scheelite SrWO4 (I41/a) by the Bethe-Salpeter equation (on r2SCAN's bands) -> E_b^BSE (lowest singlet exciton) 2.009 eV, E(first bright exciton) − E(S_1) 400 meV, total oscillator strength per unit volume of the lowest-energy bright exciton 0.44 per nm³, polarization-maximized oscillator strength of the lowest bright excitonic transition 1.3 per nm³, exciton singlet–triplet splitting 260.9 meV
hexagonal TlLuOS (P6₃mc) by r2SCAN+rVV10 -> formation energy per atom -2.3 eV atom⁻¹
monoclinic CsC₈P (P2₁/m) by r2SCAN+rVV10 -> net magnetic moment μ 0.0 Bohr magnetons per atom
hexagonal CsSc(SeO₃)₂ (P6₃mc) by r2SCAN+rVV10 -> volume per atom 18 Å3/atom; vs measured: CsSc(SeO3)2 (Pnma): volume 17.12 Å³/atom (298 K, diffraction)
monoclinic CsCrBrCl₂ (Cc) by r2SCAN+rVV10 -> net magnetic moment μ 0.0 Bohr magnetons per atom
tetragonal UAsTe (P4/nmm) by r²SCAN (remark: the magnetic order is undecided) -> largest atom-resolved magnetic moment 2.42 μB, magnetisation μ_0M 0.38 T, absolute spin polarisation at the Fermi level 82 %, E(lowest non-FM order) − E(FM) 1 meV per magnetic atom; vs measured: UAsTe (UGeTe type, I4/mmm): ordered moment 1.6 μB (for U); UAsTe (I4/mmm): saturation moment per atom 0.43 μB (magnetization)
monoclinic Co₃O₂(BO₃) (P2/m) by r²SCAN -> largest atom-resolved magnetic moment 2.51 μB, magnetisation μ_0M 0.43 T, E(lowest non-FM order) − E(FM) -21 meV per magnetic atom; vs measured: Co3O2(BO3) (Pbam): ordered moment 3.8 μB (for Co, the largest of four cobalt sites, at a low temperature, by neutron diffraction)
K2CoPdF6 (P4/m) by r2SCAN+U -> density 4.13 g/cm³
rhombohedral KBa₃SnSb (R3m) by r2SCAN+rVV10 -> volume per atom 48 Å3/atom
rhombohedral InGa₃BiSb₃ (R3m) by r2SCAN+rVV10 -> net magnetic moment μ 0.0 Bohr magnetons per atom
monoclinic sodium bismuth disulfide (NaBiS₂) (C2/c) by GGA-PBE -> volume per atom 25 Å3/atom
tetragonal Ta₉W₅Rh₂ (I4/mmm) by GGA-PBE -> net magnetic moment μ 0.0 Bohr magnetons per atom